Simulation summary

DFT (r2SCAN) predicts that L12 Ni3Pt has a cell volume per atom of 12 Å^3/atom.
AM05 gives CdCsSe3Y (#63) (biaxial ε∥ = -2%, (010) plane) an energy relative to the unstrained structure of 5.957 meV atom⁻¹ and a mean in-plane normal stress in the tension-positive convention of -1.556 GPa.
DFT-PBEsol predicts that spinel Ge3N4 has a static εr of 16. Experiment gives Ge3N4 (phase not stated) a static permittivity of 6.5 (film).
r²SCAN+D3(BJ) gives a sheet of Sb2SSeTe (+1.5% biaxial strain in its plane) (remark: doubtful) a CBM depth below vacuum of 4.2 eV.
DFT-PBE gives SiZr (#65) a DOS near EF (about ±0.2 eV) of 0.490 states/eV per atom.
DFT-PBE predicts that O4SnZr (#30) (at the lattice parameters of TiSnO4) has a conduction-band effective mass of 0.57 m₀.
DFT-PBEsol predicts that hexagonal close-packed Zn has a DOS near EF (about ±0.2 eV) of 0.178 states/eV per atom, a mean Fermi velocity ⟨vF⟩ of 14.73 10⁵ m/s, an orientationally averaged unscreened plasma frequency of 9.238 eV, a basal-plane Drude plasma energy ħω_p of 8.515 eV, a c-axis unscreened plasma energy of 10.54 eV and a direction-averaged resistivity scaling figure of merit (ρ0λ) of 9.202 10⁻¹⁶ Ω m². When it is measured, the plasma energy is 10.01 eV and the plasma energy is 10 eV.
DFT-PBEsol gives GePdPt7Si7 (#6) (biaxial ε∥ = +1%, (001) plane) a length of lattice vector a of 5.656 angstrom, a length of lattice vector b of 3.629 angstrom, a c of 11.82 angstrom, a density ρ of 11.92 g/cm3, a mean distance to the closest neighbouring atom of 2.430 angstrom and a shortest Si–X distance (X in the first shell) of 2.406 angstrom.
HSE06@PBE gives rock-salt ClTl (#225) a calculated lowest direct bandgap of 2.853 eV. As measured, ClTl (CsCl structure, Pm-3m) has a smallest direct gap of 3.41 eV (4.2 K, X6+ to X6-).
PET-MAD-S 1.6 (machine-learned potential) gives GaH2Te2Y (#25) (remark: without LO-TO splitting) a highest Γ-point phonon frequency of 1572 cm^-1.
EAM (force field) predicts that Co3Ni2Cu3Al8 (Pmm2) (at 20 GPa) has a cell volume per atom of 12 Å^3/atom.
DFT-PBEsol gives O3SiZn (#44) (initially of Imm2 symmetry) a cell volume per atom of 9 Å^3/atom. When O3SiZn (C2/c) is measured, the volume is 11.05 Å³/atom (diffraction).
DFT-PBE gives Hf2N5Nb2Zr (#166) (biaxial ε∥ = +2%, (0001) plane) a length of lattice vector a of 3.238 angstrom, a c of 38.32 angstrom, a density ρ of 10.08 g/cm3, a mean distance to the closest neighbouring atom of 2.251 angstrom, a shortest N–X distance (X in the first shell) of 2.224 angstrom and a distance from nitrogen to the furthest atom in its first coordination sphere of 2.326 angstrom.
DFT-PBE predicts that AgAl (#187) (remark: without LO-TO splitting) has a highest Γ-point phonon frequency of 249 cm^-1.
DFT-PBEsol predicts that La2O6TiY (#156) has a net magnetic moment μ of 0.1 μB per atom.
optB88-vdW gives Ag3Cu2NiSn2 (#38) a DOS near EF (about ±0.2 eV) of 0.426 states/eV per atom.
DFT-PBE predicts that MnO7Sb2Zn (#5) (+1.6% uniaxial strain parallel to [010]) has a net magnetic moment μ of 0.5 μB per atom.
HSE03 gives HfSe4Zr (#7) a calculated electronic band gap of 0.8 eV.
DFT (LDA) predicts that ilmenite CoMnO3 (biaxial ε∥ = +0.8%, (0001) plane) (remark: not the ground state) has a net magnetic moment μ of 1.2 μB per atom. Experimentally, unstrained CoMnO3 (ilmenite, R-3) has a saturation moment per atom of 0.144 μB (extrapolated to 0 K and infinite field).
DFT-PBE gives a two-dimensional (2D) nanosheet of InScSe2Te a calculated lowest direct bandgap of 0.954 eV.
PET-MAD-S 1.6 (machine-learned potential) gives KLaZrTiO6 (I-4) (+1.5% biaxial strain in the (001) plane) an energy relative to the unstrained structure of 5.206 meV atom⁻¹ and a mean in-plane normal stress in the tension-positive convention of 4.259 GPa.
MACE-MPA-0 (machine-learned potential) predicts that CO4Pb (#125) has a K0 of 56 GPa.
MACE-MPA-0 (machine-learned potential) predicts that Mg3Zn2CdSe6 (P31m) has a Voigt–Reuss–Hill shear modulus of 18.71 GPa, a Young's modulus (Voigt–Reuss–Hill average) of 49.59 GPa, a c11 of 74.81 GPa, a c12 of 38.56 GPa, a c13 of 29.40 GPa and a c33 of 81.24 GPa.
DFT-PBE predicts that BCWZr (#160) (+0.75% shear deformation between [0001] and [1-100]) has a DOS near EF (about ±0.2 eV) of 0.403 states/eV per atom, a mean Fermi velocity ⟨vF⟩ of 4.502 10⁵ m/s, an energy relative to the unstrained structure of 0.429 meV atom⁻¹ and a τ_shear of 1.526 GPa.
PET-MAD-S 1.6 (machine-learned potential) predicts that W2MoO9 (Cmmm) (-2% biaxial strain in the (001) plane) has a cell volume per atom of 14 Å^3/atom.
DFT (LDA) gives AsSbSi2Te5 (#156) (P3m1-ordered, unlike-pair fraction 10%) (remark: doubtful: it includes the strain energy of another functional's geometry) a total energy with respect to the P3m1 configuration with 20% unlike-atom pairs of 5.124 meV atom⁻¹.
PET-MAD-S 1.6 (machine-learned potential) gives BaGe6N8 (#44) a lowest zone-centre optic mode frequency (negative when imaginary) of 68.49 cm^-1.
DFT (LDA) gives MoNa2O6Ti (#146) (biaxial ε∥ = +1.5%, (0001) plane) (remark: doubtful) a hole conductivity effective mass (directional harmonic mean) of 2.407 m₀.
DFT-PBEsol gives MgCdSSe (R3m) a length of lattice vector a of 3.840 angstrom, a c of 18.78 angstrom, a density ρ of 5.146 g/cm3 and a mean distance to the closest neighbouring atom of 2.678 angstrom.
DFT-PBEsol gives a two-dimensional (2D) nanosheet of Ge3HfS2Se6 a DOS near EF (about ±0.2 eV) of 0.272 states/eV per atom.
hybrid DFT (HSE06) predicts that MoAs (I41md) (on the lattice of TaAs) has a calculated electronic band gap of 0.0 eV.
PBE+U gives CoF6Na2Ni (#5) a cell volume per atom of 13 Å^3/atom.